{"formula": "C40 CrSi2", "sg": "P6222", "case": "at 10 GPa", "xc": "LC-ωPBE", "calculated band-gap energy [eV]": 5.89, "measured": "CrSi2 (P6222) at ambient pressure: band gap 0.35 eV"}
{"formula": "Hf5BN4", "sg": "I4/m", "xc": "AM05", "density of states within about 0.2 eV of the Fermi energy [states/eV per atom]": 0.250}
{"formula": "Zr3Mo2", "sg": "R-3m", "xc": "SevenNet-0 (machine-learned potential)", "lowest ω_opt(Γ) (< 0 if imaginary) [1/cm]": 81.98}
{"formula": "ordered Cd0.5Hg0.5S", "sg": "P3m1", "case": "periodic 1/1 multilayer", "xc": "Stillinger-Weber (force field)", "volume per atom [Å³ per atom]": 25.0}
{"formula": "Nb2VBi", "sg": "P4/mmm", "xc": "PBEsol+DMFT", "largest screened d-shell local moment in the paramagnetic phase [μ_B]": 0.135, "largest instantaneous d-shell magnetic moment [μ_B]": 1.770, "m*/m_band": 1.172}
{"formula": "Mg2Cd3ZnSe6", "sg": "C222", "xc": "GLLB-SC", "electron effective mass m* [m0]": 0.16}
{"formula": "scheelite-type YVO4", "sg": "I41/a", "case": "-2% biaxial strain in the (100) plane", "xc": "r2SCAN meta-GGA", "energy difference ΔE with respect to the unstrained lattice [meV per atom]": 6.832, "average in-plane normal stress (+ tensile, − compressive) [GPa]": -4.675}
{"formula": "Cs2BiOF5", "sg": "I4mm", "case": "at the lattice parameters of Cs2VOF5", "xc": "r2SCAN+D3(BJ)-ATM", "remark": "without LO-TO splitting", "highest phonon wavenumber at q = 0 (without LO–TO splitting) [1/cm]": 696}